rSCAN run on ordered Pd2Ge0.5Sn0.5 in P-6m2, hexagonal finished: near-Fermi-level density of states (DOS, window half-width ≈ 0.2 eV) = 0.444 states/eV per atom
LDA run on beta-brass (CuZn) in Pm-3m, cubic finished: bulk modulus B = 154 GPa; vs expt.: bulk modulus = 116.2 GPa (from measured elastic constants)
GW (G0W0@PBE) run on cubic BAs in F-43m, cubic finished: theoretical VBM–CBM gap = 1.78 eV; vs expt.: band gap = 1.82 eV (cubic (zinc blende), single crystal, 300 K, UV-visible absorption)
GFN1-xTB (tight binding) run on 15R-SiC in R3m, rhombohedral, (0001)-plane biaxial strain: +2.4%, cell clamped out of plane finished: conduction-band effective mass = 0.57 m0; vs expt.: unstrained SiC (15R, R3m): electron mass = 1 m_e